DFT results

Ba2MnWO6 in C2/m, in the Sr2MnWO6 lattice / PBEsol / net magnetization: 0.41 Bohr magnetons per atom
LaMnC2 in P4_1 / optPBE-vdW / net magnetization: 0.52 Bohr magnetons per atom
MgMnRu2 in R-3m / AM05 / net magnetization: 0.00 Bohr magnetons per atom
Ca2CuF8 in C2/m / GAM / net magnetization: 0.09 Bohr magnetons per atom
Co3Cu3Bi2 in Amm2, in the Co3Cu3Sn2 lattice / PBEsol / net magnetization: 0.23 Bohr magnetons per atom
TaRuCoGa in P-43m / SOGGA / net magnetization: 0.16 Bohr magnetons per atom
CrHfCN in Imma / PBEsol (remark: doubtful: it relaxed to a cell whose proportions differ from the given one's by over 8%) / net magnetization: 0.49 Bohr magnetons per atom
Ti2MnPt2CoAl2 in P-4m2 / HISS / net magnetization: 0.25 Bohr magnetons per atom
SmSF in P4/nmm, at p = 16 GPa / HSE06 / net magnetization: 1.67 Bohr magnetons per atom
CoFe in R-3m / mBEEF / net magnetization: 2.21 Bohr magnetons per atom; vs measured: Fe0.5Co0.5 (Pm-3m): saturation moment per atom 2.42 μB (magnetization)
WNi7 in Fm-3m, +0.8% uniaxial deformation along [111] / r2SCAN (remark: doubtful) / net magnetization: 0.21 Bohr magnetons per atom
MnCd2Bi3S6 in C2/m / LDA (remark: not the ground state) / net magnetization: 0.24 Bohr magnetons per atom
MnCdZn2 in I4/mmm / r2SCAN / net magnetization: 0.00 Bohr magnetons per atom
CrAs2 in Pnnm, ferromagnetic alignment / LDA / net magnetization: 0.66 Bohr magnetons per atom
FePdMn2N in P4/mmm / TM / net magnetization: 1.99 Bohr magnetons per atom
VCo6Ge in P4/mmm / TASK (remark: doubtful) / net magnetization: 0.82 Bohr magnetons per atom